DFT results

* hexagonal Ti$_2$Hf (P$\bar{6}$m2, No. 187): PBEsol density of states within about 0.2 eV of the Fermi energy 1.100 states/eV per atom, ⟨v$_F$⟩ 2.468 10⁵ m/s, Drude plasma energy ħω_p averaged over directions 3.641 eV, Drude plasma frequency for light polarized in the basal plane 3.635 eV, c-axis Drude plasma frequency 3.654 eV, direction-averaged resistivity scaling figure of merit (ρ$_{0λ}$) 11.80 10⁻¹⁶ Ω m²
* ZnSc2GeN4 (Pm): r2SCAN average volume per atom 13.0 Å3/atom
* tetragonal AlZr$_2$ (I4/mcm, No. 140): EAM (force field) (remark: doubtful: it relaxed to a cell whose proportions differ from the given one's by over 8%) average volume per atom 21.4 Å3/atom
* TiV2Cu (F-43m): SevenNet-0 (machine-learned potential) wavenumber of the lowest-lying optical phonon at the Brillouin zone centre (negative if imaginary) 142.6 cm^-1
* cubic Al$_3$CdN (Pm$\bar{3}$m, No. 221), same cell size and shape as CdSc$_3$N: r2SCAN (remark: without LO-TO splitting) highest phonon wavenumber at q = 0 (without LO–TO splitting) 147 cm^-1
* B2 MnZn (Pm$\bar{3}$m, No. 221): PBEsol (remark: without LO-TO splitting) highest phonon wavenumber at q = 0 (without LO–TO splitting) 252 cm^-1
* Zr3V2NbN6 (P3m1): PBEsol (remark: without LO-TO splitting) highest phonon wavenumber at q = 0 (without LO–TO splitting) 571 cm^-1
* rhombohedral V$_2$BaAs$_2$O$_{11}$ (R$\bar{3}$m, No. 166), same cell size and shape as BaTa$_2$As$_2$O$_{11}$: DD-PBE0 calculated bandgap energy 1.66 eV
* tetragonal GaAlAuAgSe$_4$ (I$\bar{4}$, No. 82): HSE06 calculated bandgap energy 1.23 eV
* CsCl2 (C2/m), on the lattice of CsBr2: PBEsol wavenumber of the lowest-lying optical phonon at the Brillouin zone centre (negative if imaginary) 21.80 cm^-1, average high-frequency dielectric constant 2.791, long-wavelength refractive index n$_∞$ averaged over polarisation directions 1.671
* tetragonal Ta$_3$ZrSi$_4$Te$_4$ (I4mm, No. 107), under biaxial strain of +1.2% in the (001) plane: r2SCAN+D3(BJ) lattice parameter a 5.080 Å, length of lattice vector c 20.02 Å, density ρ 8.081 g cm⁻³, mean nearest-neighbour (NN) spacing 2.695 Å, minimum first-shell coordination distance d$_{min}$ of Zr 2.752 Å, longest center-to-vertex distance in the Zr coordination polyhedron 2.881 Å
* YRuSi (P4/nmm): HSE06 (remark: without LO-TO splitting) highest phonon wavenumber at q = 0 (without LO–TO splitting) 359 cm^-1
* tetragonal PtLaGeN (P4/nmm, No. 129): PBEsol density of states within about 0.2 eV of the Fermi energy 0.365 states/eV per atom
* tetragonal HgAgCuGeS$_4$ (I$\bar{4}$, No. 82): PBEsol+D3(BJ) E$_f$ -0.34 eV atom⁻¹
* tetragonal dizirconium silicide (Zr$_2$Si) (I4/mcm, No. 140): TM density of states within about 0.2 eV of the Fermi energy 0.492 states/eV per atom
* orthorhombic indium tantalate (InTaO$_4$) (Cmmm, No. 65), under biaxial strain of +1.5% in the (001) plane: SCAN+rVV10 average volume per atom 12.5 Å3/atom; vs lab value: unstrained InTaO4 (P2/c): volume = 11.98 Å³/atom (diffraction)
* cubic lead(IV) sulfide (PbS$_2$) (Fd$\bar{3}$m, No. 227), same cell size and shape as SnS$_2$: HSE06 wavenumber of the lowest-lying optical phonon at the Brillouin zone centre (negative if imaginary) 27.56 cm^-1
* ThCr2Si2-type Ir$_2$GdSi$_2$, under biaxial strain of -2% in the (001) plane: LDA+U density of states within about 0.4 eV of the Fermi energy 0.351 states/eV per atom, largest atomic spin magnetic moment 6.939 μB
* β-lithium nitride: r2SCAN average volume per atom 8.4 Å3/atom; vs lab value: Li3N (P6/mmm): volume = 11.36 Å³/atom (diffraction)
* Mg2Pd3Zn (P4/mmm): MACE-MPA-0 (machine-learned potential) (remark: doubtful: it relaxed to a cell whose proportions differ from the given one's by over 8%) Hill-averaged shear modulus G$_H$ 33.41 GPa, VRH-averaged elastic modulus E 90.02 GPa, elastic stiffness constant C$_{11}$ 115.8 GPa, elastic stiffness constant C$_{12}$ 91.74 GPa, elastic stiffness constant C$_{13}$ 88.48 GPa, elastic stiffness constant C$_{33}$ 114.3 GPa
* cubic SnCoMnTi (F$\bar{4}$3m, No. 216): r2SCAN wavenumber of the lowest-lying optical phonon at the Brillouin zone centre (negative if imaginary) 230.6 cm^-1
* monoclinic PdSrO$_3$ (C2/m, No. 12): LDA calculated bandgap energy 1.28 eV
* tetragonal AuNaRb$_2$O (P4/mmm, No. 123), same cell size and shape as K$_2$NaAuO: vdW-DF3-opt2 calculated bandgap energy 0.25 eV
* Cs2NaInI4 (P2/m): HSE06 calculated bandgap energy 3.42 eV
* monoclinic Pb$_6$SeTe$_5$ (C2/m, No. 12): PBEsol elastic-constant Debye temperature T$_D$ 187.1 K
* rhombohedral Be$_3$Cd$_2$STe$_4$ (R3m, No. 160): PBEsol (remark: without LO-TO splitting) highest phonon wavenumber at q = 0 (without LO–TO splitting) 497 cm^-1
* Ag2Al2STeSe2 (C2): r2SCAN average volume per atom 25.1 Å3/atom
* rhombohedral ZnPb$_3$Se$_3$Te (R3m, No. 160), same cell size and shape as Pb$_3$CdSe$_3$Te: GFN1-xTB (tight binding) (remark: without LO-TO splitting) highest phonon wavenumber at q = 0 (without LO–TO splitting) 177 cm^-1
* triclinic GePbSi$_3$C$_4$Sn (P1, No. 1): AM05+SOC (remark: doubtful: it includes the strain energy of another functional's geometry) E$_f$ 0.46 eV atom⁻¹
* CaCo2Si2 (I4/mmm): PET-MAD-S 1.6 (machine-learned potential) average volume per atom 14.7 Å3/atom
* orthorhombic tantalum hemicarbide (Ta$_2$C) (Pnnm, No. 58): PBEsol average volume per atom 13.6 Å3/atom; vs lab value: Ta2C (P-3m1): volume = 13.77 Å³/atom (293 K, diffraction)
* monoclinic NbLaCa$_2$O$_6$ (C2/m, No. 12): AM05 calculated min. direct gap 3.239 eV